First-principles data

NiRuSi₂ (space group P4/mmm, no. 123) / PBEsol / cell parameter a 2.908 Å / c lattice constant 5.512 Å / D_calc 7.694 g cm⁻³ / mean distance to the closest neighbouring atom 2.453 Å / minimum distance from Si to its nearest neighbors 2.430 Å / largest Si–ligand distance in the first coordination shell 2.920 Å
Al₅GaP₆ (space group Cm, no. 8), under uniaxial strain of -1.6% in the [010] direction / LDA / CBM effective mass 0.33 m₀
Br₃Zr (space group P6₃/mcm, no. 193) / PBE+D3(BJ) / atomic volume 30 Å³/atom
LaLuMgO₄ (space group I4mm, no. 107), 1.5 GPa / PBEsol / CBM effective mass 0.53 m₀
BaSe₃ (space group P4̄2₁m, no. 113), (001)-plane biaxial strain: +0.75% / HSE06@PBE / calculated Eg^dir 1.908 eV; vs expt.: unstrained BaSe3 (P-421m): smallest direct gap 1.7 eV (powder, optical absorption edge)
LiNaS₂ (space group P3m1, no. 156) / HSEsol / calculated Eg^dir 2.227 eV
As₂Ga₄PSb (space group Amm2, no. 38), under uniaxial strain of +1% in the [010] direction / PET-MAD-S 1.6 (machine-learned potential) / atomic volume 24 Å³/atom
Ru5Pt3Ag2 (space group Cmmm) / RPBE (remark: doubtful: it includes the strain energy of another functional's geometry) / E_form 0.4 eV/atom